Simulation summary

monoclinic Sn2TiS2TeSe3 [Cm] by rev-vdW-DF2 -> average volume per atom 25.2 Å³/atom
Co5GaB2 [Immm] by MACE-MPA-0 (machine-learned potential) -> average volume per atom 10.0 Å³/atom
cubic AlRuCa2O6 [Fm-3m] by PBEsol (remark: not the ground state; doubtful) -> average volume per atom 10.7 Å³/atom
monoclinic Zn2Zr4S [C2/m] by r²SCAN -> average volume per atom 19.4 Å³/atom
orthorhombic ordered Mg0.5Cd0.5Te [Fdd2] by PBEsol -> average volume per atom 33.8 Å³/atom
TaB2 [I41/amd] by PBEsol -> average volume per atom 9.0 Å³/atom; vs expt.: TaB2 (P6/mmm): volume 8.98 Å³/atom (diffraction)
monoclinic CuBS2 [P21] by PBEsol -> average volume per atom 15.2 Å³/atom
Ru2Co [P-6m2] by PET-OMat-S (machine-learned potential) -> average volume per atom 12.8 Å³/atom
monoclinic Sr2SO5 [C2] by SevenNet-0 (machine-learned potential) -> average volume per atom 15.4 Å³/atom
monoclinic SbAsAg2Se4 [P2/m] by r²SCAN -> average volume per atom 22.7 Å³/atom
monoclinic cobalt pyrophosphate [C2/m] by r²SCAN -> average volume per atom 10.8 Å³/atom; vs expt.: volume 11.36 Å³/atom (298 K, diffraction)
monoclinic Bi3PtNi [P21/m] by PBEsol -> average volume per atom 22.8 Å³/atom
rhombohedral Al2PtBa [R3m] by r2SCAN+rVV10 -> average volume per atom 25.2 Å³/atom
BaSrTaNbO6 [F-43m] by r²SCAN -> average volume per atom 13.5 Å³/atom
orthorhombic Ni5RuTa2 [Cmmm] by PBEsol -> average volume per atom 12.3 Å³/atom
Ca3VN3 [Cmcm] by MACE-MPA-0 (machine-learned potential) -> average volume per atom 16.0 Å³/atom; vs expt.: volume 16.02 Å³/atom (diffraction)
monoclinic ordered Hf0.5Ti0.5Ni [P21/m] by PBEsol -> average volume per atom 14.5 Å³/atom
triclinic GaCsCl3 [P-1] by SevenNet-l3i5 (machine-learned potential) -> average volume per atom 38.5 Å³/atom
orthorhombic Sn2PbCaS4 [Imma] by r²SCAN -> average volume per atom 25.0 Å³/atom
tetragonal CdBe4Te5 [I-4m2] by r²SCAN -> average volume per atom 24.9 Å³/atom
orthorhombic Cu2BaTe2 [Pnma] by r2SCAN+D4 -> average volume per atom 25.5 Å³/atom
tetragonal InBaP [P4/nmm] by PET-MAD-S 1.6 (machine-learned potential) -> average volume per atom 33.4 Å³/atom
AgSbTe2 [Fd-3m] by PET-OMAD-S (machine-learned potential) -> average volume per atom 27.0 Å³/atom; vs expt.: AgSbTe2 (P4/mmm): volume 27.91 Å³/atom (293 K, diffraction)
monoclinic HgCd2Mg3Te6 [Cm] by PET-OMat-S+D3(BJ) (machine-learned potential) -> average volume per atom 33.9 Å³/atom